DFT results

When orthorhombic ordered W0.5Mo0.5N (Pmma) is calculated with SevenNet-l3i5 (machine-learned potential), the shear modulus (VRH average) is 131.6 GPa, the isotropic Young's modulus in the Voigt–Reuss–Hill (VRH) scheme is 350.6 GPa, the Poisson's ratio (Voigt–Reuss–Hill average) is 0.332, the longitudinal wave velocity of the polycrystalline aggregate is 6.474 km s⁻¹, the speed of sound (shear waves, polycrystal) is 3.245 km s⁻¹ and the θD^el is 499.3 K.
When SnO2 (R32) is calculated with DFT (PBE), the shear modulus (VRH average) is 5.47 GPa, the isotropic Young's modulus in the Voigt–Reuss–Hill (VRH) scheme is 15.20 GPa, the elastic stiffness c11 is 24.45 GPa, the elastic stiffness c12 is 13.94 GPa and the elastic stiffness c13 is 23.86 GPa. As measured, SnO2 (P42/mnm) has a Young's modulus of 262 GPa (single crystal, Voigt-Reuss-Hill average of ultrasonic elastic constants). As measured, SnO2 (rutile, P42/mnm) has a shear modulus of 101.8 GPa.
When TiNiAl2 (Pmc21) is calculated with EAM (force field), the shear modulus (VRH average) is 29.54 GPa, the isotropic Young's modulus in the Voigt–Reuss–Hill (VRH) scheme is 78.23 GPa, the Poisson's ratio (Voigt–Reuss–Hill average) is 0.324, the longitudinal wave velocity of the polycrystalline aggregate is 5.181 km s⁻¹, the speed of sound (shear waves, polycrystal) is 2.642 km s⁻¹ and the θD^el is 351.6 K.
When orthorhombic K2TaBiO6 (Amm2) is calculated with MACE-MPA-0 (machine-learned potential), the shear modulus (VRH average) is 60.90 GPa, the isotropic Young's modulus in the Voigt–Reuss–Hill (VRH) scheme is 147.6 GPa, the Poisson's ratio (Voigt–Reuss–Hill average) is 0.212, the longitudinal wave velocity of the polycrystalline aggregate is 5.076 km s⁻¹, the speed of sound (shear waves, polycrystal) is 3.070 km s⁻¹ and the θD^el is 414.3 K.
We ran r2SCAN meta-GGA on wurtzite InP (P63mc) and found that its shear modulus (VRH average) is 34.42 GPa, its isotropic Young's modulus in the Voigt–Reuss–Hill (VRH) scheme is 88.42 GPa, its elastic stiffness c11 is 118.3 GPa, its elastic stiffness c12 is 49.36 GPa and its elastic stiffness c13 is 36.05 GPa. Measurements on InP (F-43m) find a shear modulus of 34 GPa and a Young's modulus of 95 GPa (polycrystal).
We ran revPBE+D3(BJ) on rhombohedral MgGeN2 (R3m) and found that its shear modulus (VRH average) is 63.33 GPa, its isotropic Young's modulus in the Voigt–Reuss–Hill (VRH) scheme is 163.6 GPa, its elastic stiffness c11 is 245.9 GPa, its elastic stiffness c12 is 88.81 GPa, its elastic stiffness c13 is 53.52 GPa and its elastic stiffness c33 is 297.4 GPa.
When cubic ZrCoP (F-43m) is calculated with MACE-MPA-0 (machine-learned potential), the shear modulus (VRH average) is 60.94 GPa, the isotropic Young's modulus in the Voigt–Reuss–Hill (VRH) scheme is 165.3 GPa, the elastic stiffness c11 is 282.5 GPa, the elastic stiffness c12 is 146.6 GPa, the elastic stiffness c44 is 56.68 GPa and the Poisson's ratio (Voigt–Reuss–Hill average) is 0.356.
When orthorhombic ordered In0.75Al0.25P0.75Sb0.25 (Amm2) (on the lattice of Ga3AlP3Sb) is calculated with DFT (PBE), the shear modulus (VRH average) is 14.71 GPa, the isotropic Young's modulus in the Voigt–Reuss–Hill (VRH) scheme is 42.27 GPa, the Poisson's ratio (Voigt–Reuss–Hill average) is 0.437, the longitudinal wave velocity of the polycrystalline aggregate is 4.993 km s⁻¹ and the speed of sound (shear waves, polycrystal) is 1.670 km s⁻¹.
We ran SevenNet-l3i5 (machine-learned potential) on orthorhombic ordered Sr0.5Ca0.5ZrO3 (Imm2) and found that its shear modulus (VRH average) is 71.93 GPa, its isotropic Young's modulus in the Voigt–Reuss–Hill (VRH) scheme is 186.1 GPa, its Poisson's ratio (Voigt–Reuss–Hill average) is 0.294, its longitudinal wave velocity of the polycrystalline aggregate is 7.139 km s⁻¹, its speed of sound (shear waves, polycrystal) is 3.859 km s⁻¹ and its θD^el is 532.5 K.
When cubic ordered AgI0.75Cl0.25 (Pm-3m) is calculated with PET-MAD-S 1.6+D3(BJ) (machine-learned potential), the shear modulus (VRH average) is 12.11 GPa, the isotropic Young's modulus in the Voigt–Reuss–Hill (VRH) scheme is 33.09 GPa, the elastic stiffness c11 is 66.14 GPa, the elastic stiffness c12 is 28.86 GPa, the elastic stiffness c44 is 9.01 GPa and the Poisson's ratio (Voigt–Reuss–Hill average) is 0.366.
We ran PET-OMat-S (machine-learned potential) on hexagonal IrCo7 (P-6m2) and found that its shear modulus (VRH average) is 101.7 GPa, its isotropic Young's modulus in the Voigt–Reuss–Hill (VRH) scheme is 257.4 GPa, its elastic stiffness c11 is 343.8 GPa, its elastic stiffness c12 is 127.6 GPa, its elastic stiffness c13 is 92.83 GPa and its elastic stiffness c33 is 338.3 GPa.
When monoclinic WTi2ZrN4 (P2/m) is calculated with PET-OMat-S (machine-learned potential), the shear modulus (VRH average) is 126.5 GPa and the isotropic Young's modulus in the Voigt–Reuss–Hill (VRH) scheme is 329.1 GPa.